α-mercury sulfide by PET-OMAD-S+D3(BJ) (machine-learned potential) (remark: without LO-TO splitting) -> highest Γ-point phonon frequency 324 cm-1 [experimental value: highest zone-centre phonon = 342 cm⁻¹ (Raman and infrared spectroscopy)]
orthorhombic Ca2Rh3 (Immm) by DFT-PBEsol -> direction-averaged ρλ 10.72 10⁻¹⁶ Ω m², Poisson's ratio (Voigt–Reuss–Hill average) 0.345, longitudinal sound velocity v_l (polycrystalline) 4.726 km/s, S-wave velocity of the polycrystalline material 2.301 km/s, Θ_D (elastic) 284.4 K